Simulation summary

Task: estimate the HSE result for Cs₂InBiI₆ [Fm-3m] (under biaxial strain of -3% in the (111) plane).
Answer: calculated electronic band gap 1.03 eV

Q: What does r2SCAN+rVV10 give for TaCu [Cmcm] (remark: doubtful: it includes the strain energy of another functional's geometry)?
A: The formation enthalpy is 0.13 eV/atom.

Q: What does PET-OMat-S+D3(BJ) (machine-learned potential) give for tetrafluorobenzene [P2₁/c] (under 8 GPa)?
A: The volume is 8.6 Å3/atom.
Experimentally, C6H2F4 (P21/c) at ambient pressure has a volume of 11.81 Å³/atom (173 K, diffraction).

Q: What does r²SCAN give for RuCoCuAl [P4mm] (shear strain of +6.75% between the [001] and [110] directions)?
A: The total magnetic moment per atom is 0.54 μ_B/atom.

Q: What does SCAN give for MoIn2SbO8 [Cmmm]?
A: The largest local spin magnetic moment μ_spin is 0.860 Bohr magnetons.

Task: estimate the r2SCAN-L result for SnPtS4 [I41md] (remark: doubtful: it includes the strain energy of another functional's geometry).
Answer: formation enthalpy -0.19 eV/atom

Q: What does r²SCAN give for Cu₃SbTe₄ [I-42m] (under biaxial strain of +2% in the (001) plane)?
A: The electronic density of states near the Fermi level (within about 0.2 eV) is 0.307 states/eV per atom, the strain-induced change in total energy is 4.135 meV atom⁻¹ and the average in-plane stress (tensile positive) is 1.196 GPa.

Q: What does r²SCAN give for Cd₂PCl [R3m]?
A: The volumetric mass density is 4.314 g/cm3, the average nearest-neighbour interatomic distance is 2.537 angstrom, the cell parameter a is 4.321 angstrom, the c is 20.80 angstrom and the mean bond length between the P site and its 4 nearest neighbours is 2.489 angstrom.